Crystal & Space group & System & Functional & Remark & Result & observed \\
\hline
CdI2-type manganese(II) iodide & - & freestanding sheet, N = 3 layers & rev-vdW-DF2 & not the ground state & ionisation energy 5.50 eV & - \\
Co3TiHf2Ge2Si & Pm & - & PBE & doubtful: it includes the strain energy of another functional's geometry & alloy formation enthalpy from the P3 parent compounds Ti3Co3Ge2Si and Hf3Co3Ge2Si -1.431 meV atom⁻¹ & - \\
hcp cobalt & - & - & r2SCAN & - & electronic DOS in a window of about ±0.4 eV centered on the Fermi energy 0.797 states/eV per atom; spin polarisation in the vicinity of the Fermi level -66.60 %; highest spin moment of any atom 1.828 μB & ordered moment = 1.71 μB (powder, for Co) \\
SnHf2Te6 & P-3m1 & - & optB88-vdW & - & electronic DOS in a window of about ±0.4 eV centered on the Fermi energy 0.323 states/eV per atom & - \\
hafnium silicate (HfSiO4) & Pmn21 & O_i (q = 0), relative to the pure elements, supercell of 48 atoms & SevenNet-l3i5+D3(BJ) (machine-learned potential) & - & energy of formation 2.07 eV & - \\
Al3Ga2P3As2 & Cm & - & PET-OMAD-S (machine-learned potential) & without LO-TO splitting & top zone-centre optical mode 426 1/cm & - \\
VSn2SSe5 & Cm & sheet, 1 layer & PBE+D3(BJ) & - & formation energy from the elements -0.34 eV per atom & - \\
Cu3Au-type Ir3Sc & - & (111) slab, 11.2 Å thick layer & PBE & - & electron work function 4.50 eV & - \\